DFT results

Q: What does LDA give for CdPb₃Se₄ in I4/mmm (P = 4 GPa)?
A: The V/N is 24.8 A^3/atom.

Task: estimate the r²SCAN+rVV10 result for Hg₃CdTe₄ in I4̄2m.
Answer: V/N 34.7 A^3/atom

Q: What does r²SCAN give for MgCdZnPbS4 in I-4?
A: The V/N is 25.1 A^3/atom.

Q: What does PBEsol give for Ba6Pd5O15 in R32?
A: The V/N is 14.9 A^3/atom.

Q: What does PBEsol give for Hg₄PbMg₂Se₇ in R3m (P = 2 GPa)?
A: The V/N is 28.3 A^3/atom.

Q: What does SevenNet-l3i5 (machine-learned potential) give for MgLaCa in I4mm?
A: The V/N is 34.6 A^3/atom.

Task: estimate the GFN1-xTB (tight binding) result for body-centered cubic niobium (-1% [001] uniaxial strain).
Answer: V/N 19.1 A^3/atom
Measurements on unstrained Nb (Im-3m) find a volume of 18.56 Å³/atom (diffraction).

Q: What does rVV10 give for C₈H₂₆Al₂N₄ in P1̄ (P = 3 GPa)?
A: The V/N is 7.1 A^3/atom.

Task: estimate the PBEsol result for Cu₂MgSiS₄ in Pmn2₁ (biaxial ε∥ = -0.5%, (001) plane).
Answer: V/N 18.2 A^3/atom
In the lab, unstrained Cu2MgSiS4 (Pmn21) shows a volume of 18.83 Å³/atom (293 K, diffraction).

Q: What does HSE06 give for BiCdIn₃ in P2₁/m?
A: The V/N is 27.2 A^3/atom.

Q: What does PET-MAD-S 1.6 (machine-learned potential) give for AgCaAsS₄ in C2?
A: The V/N is 26.2 A^3/atom.

Q: What does PET-OMat-S (machine-learned potential) give for ilmenite-type ZnTiO3 in R-3 (-0.5% uniaxial strain along [0001])?
A: The V/N is 10.7 A^3/atom.